Calculated properties

SnSbCl in P3m1, at 4 GPa | PBE+D3(BJ) | cell volume per atom 27 Å3/atom
RhCo3 in P21/m | SevenNet-l3i5 (machine-learned potential) | cell volume per atom 12 Å3/atom
GeWO5 in Amm2 | GGA-PBEsol | cell volume per atom 12 Å3/atom
chalcopyrite CdGeP2 | PET-MAD-S 1.6+D3(BJ) (machine-learned potential) | cell volume per atom 22 Å3/atom; vs experiment: volume 22.15 Å³/atom (diffraction)
LaAg in Pm-3m | DFT-LDA | cell volume per atom 25 Å3/atom; vs experiment: volume 26.58 Å³/atom (diffraction)
tetragonal LiNiO2 in P4/mmm | CHGNet 0.3.0 (machine-learned potential) | cell volume per atom 8 Å3/atom
tetragonal NaScTe2 in I4/mcm, at a pressure of 1 GPa | PBE+D3(BJ) | cell volume per atom 28 Å3/atom
orthorhombic TiMo2ReS8 in Imm2, +1% [100] uniaxial strain | GFN1-xTB (tight binding) (remark: doubtful: it relaxed to a cell whose proportions differ from the given one's by over 8%) | cell volume per atom 17 Å3/atom
Li2TaNbO6 in R-3, +2.4% biaxial strain in the (0001) plane | MACE-MPA-0 (machine-learned potential) | cell volume per atom 11 Å3/atom
Nb, under biaxial strain of +0.75% in the (001) plane | PET-OMAD-S (machine-learned potential) | cell volume per atom 18 Å3/atom; vs experiment: unstrained Nb (Im-3m): volume 18.56 Å³/atom (diffraction)
BaCaZr2O6 in Imm2 | r²SCAN+D3(BJ) | cell volume per atom 14 Å3/atom
SrCaZrTiO6 in I-4, -1% uniaxial strain along [100] | PET-MAD-S 1.6+D3(BJ) (machine-learned potential) | cell volume per atom 12 Å3/atom
orthorhombic CuAuClI in Pmm2 | GGA-PBEsol | cell volume per atom 25 Å3/atom
rhombohedral Hf2CN in R-3m | PET-MAD-S 1.6 (machine-learned potential) | cell volume per atom 12 Å3/atom
monoclinic NbMo in P2/m | GGA-PBE | cell volume per atom 17 Å3/atom
tetragonal CdBrI in P-4m2 | DFT-LDA | cell volume per atom 34 Å3/atom